[G0W0 from r2SCAN] rhombohedral LaCaN₂H (space group R3m, no. 160): smallest direct energy gap from single-shot GW with r²SCAN orbitals and eigenvalues = 2.83 eV, difference between the direct and fundamental band gaps (G0W0 from r2SCAN) = 0.10 eV
[G0W0 from r2SCAN] RbAu (space group Pm-3m), start: r²SCAN: smallest direct energy gap from single-shot GW with r²SCAN orbitals and eigenvalues = 3.08 eV, difference between the direct and fundamental band gaps (G0W0 from r2SCAN) = 1.54 eV
[G0W0 from r2SCAN] rhombohedral NaPbF₃ (sodium lead fluoride) (space group R3c, no. 161), start: r²SCAN: smallest direct energy gap from single-shot GW with r²SCAN orbitals and eigenvalues = 7.32 eV, difference between the direct and fundamental band gaps (G0W0 from r2SCAN) = 0.04 eV
[G0W0 from r2SCAN] Li3Mg4TaO8 (space group Cm): smallest direct energy gap from single-shot GW with r²SCAN orbitals and eigenvalues = 5.96 eV, difference between the direct and fundamental band gaps (G0W0 from r2SCAN) = 0.00 eV
[G0W0 from r2SCAN] cubic spinel Ge₃N₄: smallest direct energy gap from single-shot GW with r²SCAN orbitals and eigenvalues = 3.66 eV, difference between the direct and fundamental band gaps (G0W0 from r2SCAN) = 0.07 eV
[G0W0 from r2SCAN] triclinic Hg₃Sb₂F₁₂ (space group P1̄, no. 2), start: r²SCAN: smallest direct energy gap from single-shot GW with r²SCAN orbitals and eigenvalues = 4.62 eV, difference between the direct and fundamental band gaps (G0W0 from r2SCAN) = 0.02 eV
[G0W0 from r2SCAN] hexagonal NaSrAs (sodium strontium arsenide) (space group P6̄2m, no. 189): smallest direct energy gap from single-shot GW with r²SCAN orbitals and eigenvalues = 2.00 eV, difference between the direct and fundamental band gaps (G0W0 from r2SCAN) = 0.00 eV
[G0W0 from r2SCAN] rhombohedral perovskite CsGeCl₃, start: r²SCAN: smallest direct energy gap from single-shot GW with r²SCAN orbitals and eigenvalues = 3.37 eV, difference between the direct and fundamental band gaps (G0W0 from r2SCAN) = 0.00 eV
[G0W0 from r2SCAN] monoclinic AlCsH₅As₃O₁₂ (space group Cc, no. 9): smallest direct energy gap from single-shot GW with r²SCAN orbitals and eigenvalues = 7.26 eV, difference between the direct and fundamental band gaps (G0W0 from r2SCAN) = 0.00 eV
[G0W0 from r2SCAN] Si2B3O4N3 (space group Cm), start: r²SCAN: smallest direct energy gap from single-shot GW with r²SCAN orbitals and eigenvalues = 6.70 eV, difference between the direct and fundamental band gaps (G0W0 from r2SCAN) = 0.04 eV
[G0W0 from r2SCAN] tetragonal CsGeBr₃ (space group P4mm, no. 99), start: r²SCAN: smallest direct energy gap from single-shot GW with r²SCAN orbitals and eigenvalues = 1.52 eV, difference between the direct and fundamental band gaps (G0W0 from r2SCAN) = 0.00 eV
[G0W0 from r2SCAN] ScZr2O5Br (space group P21/m): smallest direct energy gap from single-shot GW with r²SCAN orbitals and eigenvalues = 4.97 eV, difference between the direct and fundamental band gaps (G0W0 from r2SCAN) = 0.05 eV
[G0W0 from r2SCAN] layered RhLiO₂ (space group R3̄m, no. 166): smallest direct energy gap from single-shot GW with r²SCAN orbitals and eigenvalues = 3.16 eV, difference between the direct and fundamental band gaps (G0W0 from r2SCAN) = 0.02 eV
[G0W0 from r2SCAN] hexagonal Mg₃BO₃F₃ (space group P6₃/m, no. 176): smallest direct energy gap from single-shot GW with r²SCAN orbitals and eigenvalues = 9.64 eV, difference between the direct and fundamental band gaps (G0W0 from r2SCAN) = 0.00 eV
[G0W0 from r2SCAN] orthorhombic Mg₂PtO₄ (magnesium platinum oxide) (space group Imma, no. 74): smallest direct energy gap from single-shot GW with r²SCAN orbitals and eigenvalues = 3.53 eV, difference between the direct and fundamental band gaps (G0W0 from r2SCAN) = 0.08 eV
[G0W0 from r2SCAN] orthorhombic CdGeN₂ (space group Pca2₁, no. 29), start: r²SCAN: smallest direct energy gap from single-shot GW with r²SCAN orbitals and eigenvalues = 2.27 eV, difference between the direct and fundamental band gaps (G0W0 from r2SCAN) = 0.04 eV
[G0W0 from r2SCAN] tetragonal HgBr (mercury bromide) (space group I4/mmm, no. 139), start: r²SCAN: smallest direct energy gap from single-shot GW with r²SCAN orbitals and eigenvalues = 3.89 eV, difference between the direct and fundamental band gaps (G0W0 from r2SCAN) = 0.60 eV
[G0W0 from r2SCAN] tetragonal rutile SnO₂, start: r²SCAN: smallest direct energy gap from single-shot GW with r²SCAN orbitals and eigenvalues = 3.41 eV, difference between the direct and fundamental band gaps (G0W0 from r2SCAN) = 0.00 eV; vs observed: band gap 3.8 eV (rutile, powder, UV-vis-NIR diffuse reflectance)
[G0W0 from r2SCAN] Na2S (space group R3m), start: r²SCAN: smallest direct energy gap from single-shot GW with r²SCAN orbitals and eigenvalues = 4.40 eV, difference between the direct and fundamental band gaps (G0W0 from r2SCAN) = 0.00 eV
[G0W0 from r2SCAN] ScAlCO (space group P3m1), start: r²SCAN: smallest direct energy gap from single-shot GW with r²SCAN orbitals and eigenvalues = 3.87 eV, difference between the direct and fundamental band gaps (G0W0 from r2SCAN) = 1.43 eV
[G0W0 from r2SCAN] AlAs (aluminum arsenide): smallest direct energy gap from single-shot GW with r²SCAN orbitals and eigenvalues = 3.28 eV, difference between the direct and fundamental band gaps (G0W0 from r2SCAN) = 0.77 eV; vs observed: smallest direct gap 2.95 eV (cubic)
[G0W0 from r2SCAN] trigonal CaSb₂O₆ (space group P321, no. 150): smallest direct energy gap from single-shot GW with r²SCAN orbitals and eigenvalues = 4.51 eV, difference between the direct and fundamental band gaps (G0W0 from r2SCAN) = 0.05 eV
[G0W0 from r2SCAN] monoclinic KI₂O₅F (space group Pc, no. 7), start: r²SCAN: smallest direct energy gap from single-shot GW with r²SCAN orbitals and eigenvalues = 5.57 eV, difference between the direct and fundamental band gaps (G0W0 from r2SCAN) = 0.07 eV
[G0W0 from r2SCAN] tetragonal WSBr₄ (space group I4, no. 79), start: r²SCAN: smallest direct energy gap from single-shot GW with r²SCAN orbitals and eigenvalues = 2.91 eV, difference between the direct and fundamental band gaps (G0W0 from r2SCAN) = 0.09 eV
[G0W0 from r2SCAN] orthorhombic Bi₄O₇ (bismuth oxide) (space group Pnma, no. 62), start: r²SCAN: smallest direct energy gap from single-shot GW with r²SCAN orbitals and eigenvalues = 1.79 eV, difference between the direct and fundamental band gaps (G0W0 from r2SCAN) = 0.00 eV; vs observed: Bi4O7 (P-1): band gap 1.89 eV (optical gap quoted from earlier work)
[G0W0 from r2SCAN] monoclinic GaBr₂O₆Cl (space group P2₁, no. 4): smallest direct energy gap from single-shot GW with r²SCAN orbitals and eigenvalues = 5.18 eV, difference between the direct and fundamental band gaps (G0W0 from r2SCAN) = 0.09 eV
[G0W0 from r2SCAN] wolframite-type TaScO₄: smallest direct energy gap from single-shot GW with r²SCAN orbitals and eigenvalues = 6.29 eV, difference between the direct and fundamental band gaps (G0W0 from r2SCAN) = 0.00 eV
[G0W0 from r2SCAN] Li3NbO4 (space group I-43m): smallest direct energy gap from single-shot GW with r²SCAN orbitals and eigenvalues = 6.44 eV, difference between the direct and fundamental band gaps (G0W0 from r2SCAN) = 0.03 eV
[G0W0 from r2SCAN] trigonal CdKAs₃O₆ (space group P3, no. 143): smallest direct energy gap from single-shot GW with r²SCAN orbitals and eigenvalues = 4.12 eV, difference between the direct and fundamental band gaps (G0W0 from r2SCAN) = 0.04 eV
[G0W0 from r2SCAN] monoclinic Na₂TiS₃ (sodium titanium sulfide) (space group C2/m, no. 12): smallest direct energy gap from single-shot GW with r²SCAN orbitals and eigenvalues = 2.38 eV, difference between the direct and fundamental band gaps (G0W0 from r2SCAN) = 0.20 eV
[G0W0 from r2SCAN] trigonal CdZnSe₂ (cadmium zinc selenide) (space group P3m1, no. 156), start: r²SCAN: smallest direct energy gap from single-shot GW with r²SCAN orbitals and eigenvalues = 1.89 eV, difference between the direct and fundamental band gaps (G0W0 from r2SCAN) = 0.00 eV; vs observed: CdZnSe2 (alloy, F-43m): band gap 2.1 eV (experimental value quoted from Adachi's 2009 compilation)
[G0W0 from r2SCAN] tetragonal LiBe₂AlS₄ (lithium beryllium aluminum sulfide) (space group I4̄, no. 82): smallest direct energy gap from single-shot GW with r²SCAN orbitals and eigenvalues = 5.03 eV, difference between the direct and fundamental band gaps (G0W0 from r2SCAN) = 0.00 eV